DFT results

Within HSEsol, Janus SSeSn [P3m1] is found to have a computed band gap of 1.39 eV. When SSeSn (alloy, P-3m1) is measured, the band gap is 1.59 eV (nanostructure, diffuse reflectance).
Within revPBE, CdMnTe₂ [P3̄m1] is found to have a magnetic moment of 1.20 μB per atom.
An aluminum-on-silicon substitution in orthorhombic platinum silicide (25% Al doping) was studied in DFT-PBEsol, where its density of states within about 0.4 eV of the Fermi level equals 0.206 states/eV per atom.
geikielite (MgTiO3) [R-3] was studied in DFT-PBEsol, where its volume equals 10.2 Å³ per atom. Experiment gives it a volume of 10.25 Å³/atom (diffraction).